Computed values

crystal  symmetry  functional  result  experiment
SrPt₂GeSi  P4/nmm  r²SCAN  DOS(EF) (with SOC) 0.42 per eV per atom  -
Nb3SI4Br3  P3m1  r2SCAN+rVV10  energy separation between the two highest valence bands 0.00 eV  -
CaMgP  I4/mmm  r²SCAN  interband threshold energy Eib 0.33 eV; solar absorptance of an opaque sample 64 %; luminous transmittance T_lum for a 10 nm thin film 36 %; hyperbolic bandwidth 0.00 eV; average imaginary part of the interband relative permittivity (800–2500 nm) 3.0  -
BaCr₃(BO₃)₄  R32  r2SCAN+U  modulus of rigidity (G) 72.1 GPa; elastic modulus (E) 189 GPa; Poisson's ratio 0.31; mass density 4.30 g cm⁻³; bulk modulus under hydrostatic loading 157 GPa; universal anisotropy index A^U 1.1  -
K₂LiP  Cmcm  r2SCAN+rVV10  average Bader volume per K atom 24.0 Å3; average Bader volume per Li atom 4.6 Å3; average Bader volume per P atom 59.3 Å3  -
Zr₄In₅Ga₂  P2/m  r²SCAN  Im ε_inter at ħω = 0.5 eV 32; Im ε_inter at ħω = 0.75 eV 31; Im ε_inter at ħω = 1 eV 39; Im ε_inter at ħω = 1.25 eV 35; Im ε_inter at ħω = 1.5 eV 30; Im ε_inter at ħω = 2 eV 24  -
stannite CZGeS  -  r²SCAN  ratio of bulk modulus to shear modulus 2.25; vl 5.49 km s⁻¹; transverse sound velocity 2.90 km s⁻¹; average sound velocity 3.24 km s⁻¹; ΘD 365 K; minimum lattice thermal conductivity 0.90 W/(m K)  Debye temperature = 340 K (polycrystal, from elastic constants, from ultrasonic pulse-echo speeds of sound)
CoAl3  P63/mmc  r²SCAN  atomic volume 14 Å³/atom  -
CuPu₃S₆  Cmc2₁  r²SCAN  atomic volume 22 Å³/atom  -
NbCrPd₆  P4/mmm  r²SCAN  Nb-site Vzz -1.02 ×10²¹ V/m²; η of the EFG at Nb 0.00; size of the Nb NMR quadrupolar coupling CQ 7.87 MHz; frequency of the uppermost Nb NQR line 1.31 MHz; Cr-site Vzz -1.25 ×10²¹ V/m²; η of the EFG at Cr 0.00  -
stannite-type Cu₂ZnGeTe₄  -  r2SCAN+rVV10  modulus of rigidity (G) 26.4 GPa; elastic modulus (E) 68.6 GPa; Poisson's ratio 0.30; mass density 6.01 g cm⁻³; bulk modulus under hydrostatic loading 57.1 GPa; universal anisotropy index A^U 0.75  density = 6.067 g/cm³ (stannite, 300 K, X-ray)
AgNiO(AsO₄)  P1̄  r2SCAN+U  conduction-band effective mass 13° off the ac-plane normal 2.0 m_e; effective electron mass at 26° to the [101] direction 9.1 m_e; effective electron mass at 6° to the [101̄] direction 28 m_e  -